Calculated properties

BeNiAl4O8 in P6_3mc, (10-10)-oriented surface by r2SCAN+U -> specific surface energy 1.91 J m-2
Hf4CN2 in C2/m, dilute Cu impurity by r²SCAN -> enthalpy of dissolution per Cu atom 1.67 eV, Cu dissolution enthalpy under solute-saturated conditions 2.20 eV, ΔV per Cu atom 10.7 Å3, change in heat of solution ΔH_sol on going from the elemental reference to saturation 0.54 eV
Pb3BiTe4 in Pm-3m by r²SCAN -> elastic shear modulus 16 GPa, Young's modulus (Y) 42 GPa
BaSc4Ti22Tc24 in P4/mmm by r²SCAN -> surface energy for the energetically favored orientation and termination 0.36 J m-2, work function Φ for the most stable facet and termination 2.48 eV
La2InAlO6 in P21/c, interstitial H by r²SCAN -> H binding energy (one added atom) -3.03 eV, relaxation volume Ω_rel of an interstitial hydrogen atom 12.5 Å3, change in total magnetic moment of the cell on adding one H atom 1 μ_B
K2BaGa4Si8Te24 in P422 by HSE06 -> computed band gap 0.97 eV
D022 NbPd3 in I4/mmm by r²SCAN -> cell volume per atom 15.3 Å^3/atom [observed: volume = 14.90 Å³/atom (diffraction)]
Ga7SiCN7 in R3m by r²SCAN -> net magnetic moment μ 0.00 μB per atom
Ag15CuTaP15N32 in I-4 by r2SCANh -> cell volume per atom 11.1 Å^3/atom
TaWSi3P in Amm2, (111)-oriented surface by r²SCAN -> specific surface energy 1.58 J m-2
Ca3Y2Te6 in C2/m by HSE06 -> computed minimum direct band gap 2.11 eV, computed energy gap including spin-orbit interaction 1.40 eV
Fr2PbO2 in P-1 by r²SCAN -> volumetric mass density 7.41 g/cm3, E_hull (compound itself excluded from the hull) -16 meV per atom
CsLaTh2O6 in P6_3/mmc by HSE06 -> cell volume per atom 17.5 Å^3/atom
Sc16PoTe8S15 in Cmm2 by HSEsol -> computed energy gap including spin-orbit interaction 1.22 eV, volumetric mass density 4.10 g/cm3, E_hull (compound itself excluded from the hull) 41 meV per atom
Sr3(AsO4)2 in R-3m, F on O's site by the study of a defect in HSE06 (with r2SCAN's lattice and size correction) -> E_C − E_D for F (HSE06) 2.52 eV, HSE06 acceptor ionisation energy of the defect, measured from the top of the valence band 3.70 eV, HSE06-calculated depth ΔE of the deepest defect level from the closer of E_c and E_v 2.52 eV
CaAl2S4 in Fddd by r²SCAN -> computed band gap 3.88 eV [observed: band gap = 4.63 eV (single crystal, 300 K, optical energy gap)]
Ca2Pd3O5 in Cccm by HSE06 -> computed band gap 1.01 eV
Ni2RuWRe2O11F in Amm2 by r²SCAN -> volumetric mass density 8.31 g/cm3, E_hull (compound itself excluded from the hull) 65 meV per atom, E_coh 5.62 eV atom⁻¹, electronic DOS g(E_F) 0.16 per eV per atom
BeV2O6 in P-1, element: Li by r2SCAN+U -> specific capacity Q at full Li insertion 125 mAh/g
SnSb2Te4 in R-3m, (0001)-oriented surface by r²SCAN -> ionization potential 5.08 eV
Li3CuAl2O4F2 in R-3m by r²SCAN -> volumetric mass density 3.87 g/cm3, E_hull (compound itself excluded from the hull) 1 meV per atom, E_coh 5.21 eV atom⁻¹
Ba5Ni2Bi in I4/mcm by r²SCAN -> enthalpy of formation -0.28 eV atom⁻¹
Sb2S3 in R-3m by HSE06 -> computed band gap 0.83 eV [observed: Sb2S3 (Pnma): band gap = 1.7 eV (0 K)]
Cu2VBr5 in I4/m by r²SCAN -> net magnetic moment μ 0.25 μB per atom